Calculated properties

HSE06 run on monoclinic Ca2CrSbO6 [C2/m, #12], spins parallel finished: computed bandgap = 3.4 eV
HSE06+D3(BJ) run on monoclinic C6H4S4 [P21/c, #14], at 6 GPa finished: computed bandgap = 1.6 eV
HISS run on orthorhombic Fe5Co6In [Immm, #71], +0.8% biaxial strain in the (001) plane finished: computed bandgap = 0.0 eV
HISS+SOC run on HfIr3 [Pm-3m], at 2 GPa finished: computed bandgap = 0.0 eV
HISS run on hexagonal YIrAl [P-62m, #189] finished: computed bandgap = 0.0 eV
B3LYP run on GeH3BCl5NSi [P21/m] finished: computed bandgap = 6.6 eV
HSE06 run on 8H-SiC finished: computed bandgap = 2.7 eV [measured: band gap 2.86 eV (8H, indirect, exciton gap)]
rev-vdW-DF2 run on rhombohedral Bi2TeI [R-3m, #166], -2.4% biaxial strain in the (0001) plane, other dimensions held finished: computed bandgap = 0.0 eV
HSE06 run on MoSi2-type Cr2Al, at 4 GPa finished: computed bandgap = 0.0 eV
GAM run on trigonal Ga2AlAs2Sb [P3m1, #156] finished: computed bandgap = 0.0 eV
WC run on rhombohedral BaNiCl6 [R-3m, #166] (remark: doubtful: the gap is so narrow that the bands may be crossed or inverted) finished: computed bandgap = 0.1 eV
HSE06 run on RuTiTaO6 [P42nm] finished: computed bandgap = 1.7 eV
N12-SX run on trigonal ZrPt2SSe5 [P3m1, #156] finished: computed bandgap = 0.4 eV
HSE06+D3 run on Ti2I5Br [Amm2], +2% biaxial strain in the (001) plane finished: computed bandgap = 1.6 eV
r2SCAN run on rhombohedral CsCdAs3O6 [R3, #146] finished: computed bandgap = 3.0 eV
HSE06 run on Na5CuO2Te [P4/mmm], +3.6% shear strain between [100] and [001] finished: computed bandgap = 2.7 eV
CAM-B3LYP run on cubic Cs2RbScF6 [Fm-3m, #225] finished: computed bandgap = 11.8 eV
SOGGA run on monoclinic ReMo2PtSe8 [P2/m, #10] finished: computed bandgap = 0.0 eV
B1WC run on rhombohedral TiSn3S7Se [R3m, #160], +1% uniaxial strain along [0001] finished: computed bandgap = 1.3 eV
WC run on Ti6O [P-31m], +1% uniaxial strain along [0001] finished: computed bandgap = 0.0 eV
HISS run on Ag2MgSnSTe3 [Cc], on the lattice of Ag2CdSnSTe3 finished: computed bandgap = 1.2 eV
HSE06 run on tetragonal YbPd2Pt [P4/mmm, #123], -0.8% biaxial strain in the (001) plane finished: computed bandgap = 0.0 eV
r2SCAN run on monoclinic C4H6As10 [P21/c, #14] finished: computed bandgap = 0.4 eV
HSE06 run on orthorhombic Re5Al [Cmmm, #65] finished: computed bandgap = 0.0 eV
optB86b-vdW run on LuBiO4 [I41/a] finished: computed bandgap = 1.0 eV
LDA run on Cd2Hg2S3Se [Pm], -1.5% biaxial strain in the (010) plane finished: computed bandgap = 0.0 eV
LDA run on tetragonal Li2CN2 [I4/mmm, #139], -1% biaxial strain in the (001) plane finished: computed bandgap = 3.5 eV
LDA run on C6H16Cu2N2O12 [P-1] finished: computed bandgap = 0.5 eV
r2SCAN0 run on cubic Ba2TbSbO6 [Fm-3m, #225] finished: computed bandgap = 5.3 eV
HSE06 run on rhombohedral CoIn2SiO6 [R3, #146], on the lattice of CoIn2GeO6 finished: computed bandgap = 3.0 eV
DD-r2SCANH run on monoclinic C2H8N6NiS2 [P21/c, #14], at 4 GPa finished: computed bandgap = 4.5 eV
r2SCAN run on wurtzite CdO [P63mc], +2% uniaxial strain along [11-20] finished: computed bandgap = 0.1 eV [measured: unstrained CdO (Fm-3m): band gap 0.8 eV]